DFT results

| crystal | symmetry | system | measured | functional | energy of formation [eV/atom] |
|---|---|---|---|---|---|
| LiBaLaWO6 | C2/c | - | - | HSE06 hybrid DFT | -2.78 |
| Sc6CoSb2 | P-62m | - | - | DFT (PBE) | -0.62 |
| CsSnI2Br | Pnma | - | - | r²SCAN+rVV10 | -1.15 |
| rutile tin dioxide | - | - | formation enthalpy = -580.7 kJ/mol, or -2.006 eV/atom (tetragonal, 298 K) | r2SCAN meta-GGA | -1.87 |
| U2Ni3Si6 | Cmmm | - | - | r2SCAN meta-GGA | -0.59 |
| LiFeSn | P4/nmm | - | - | DFT (PBEsol) | -0.02 |
| CaNi2Al3 | P6/mmm | - | - | DFT (PBE) | -0.47 |
| Nb2O3 | R-3 | - | - | r2SCAN meta-GGA | -2.59 |
| Li2MnSnSe4 | I-4 | - | - | r²SCAN+rVV10 | -0.95 |
| AgTiF5 | Imma | - | - | r2SCAN meta-GGA | -2.92 |
| potassium tetrathiovanadate (K3VS4) | Cmc21 | - | - | r²SCAN+rVV10 | -1.36 |
| molybdenum ditelluride (MoTe2) | P-3m1 | no spin | MoTe2 (P21/m): formation enthalpy = -84 kJ/mol (powder, 298.15 K, quoted from O'Hare and Hope) | r²SCAN+D4 | 0.04 |
| LiAuI4 | P21/m | - | - | r²SCAN+D4 | -0.35 |
| Sc2In3 | P4/m | - | - | r2SCAN meta-GGA | -0.48 |
| GdLuCo2O6 | Pmc21 | - | - | r2SCAN meta-GGA | -2.56 |
| Y4Te3S4 | C2/m | - | - | HSEsol | -1.96 |
| Sr2CaMgSi2 | P4/nmm | - | - | LAK | -0.39 |
| TiV2Co3B3 | Amm2 | - | - | r2SCAN meta-GGA | -0.61 |
| LaBC5 | Pm | - | - | r2SCAN meta-GGA | -0.13 |
| Sc2Al | P-62m | - | - | r2SCAN meta-GGA | -0.33 |
| HeK4ZnAs2 | R-3m | - | - | r2SCAN meta-GGA | -0.50 |
| LuTi2B6 | P6/mmm | - | - | r2SCAN meta-GGA | -0.99 |
| sodium manganese dioxide (NaMnO2) | I41/amd | - | - | r2SCAN meta-GGA | -2.04 |
| AgSn3SbTe5 | Cm | - | - | r²SCAN+rVV10 | -0.20 |
| Na3Mn2Co2P4 | I4mm | - | - | r2SCAN meta-GGA | -0.56 |
| RbCuSe | P63/mmc | - | - | DFT (PBE) | -0.65 |
| zirconium nitride iodide (ZrNI) | P-3m1 | - | - | r2SCAN meta-GGA | -1.61 |
| Ba2ThP2S | P63/mmc | - | - | r²SCAN+rVV10 | -1.83 |
| Cs3MnCl5 | I4/mcm | - | - | DFT (PBE) | -1.77 |
| ZrRh3 | P63/mmc | - | - | r2SCAN meta-GGA | -0.71 |
| CsNaLa2O4 | P-1 | - | - | r²SCAN+rVV10 | -2.80 |
| CaBi3 | I4/mmm | - | - | r2SCAN meta-GGA | -0.34 |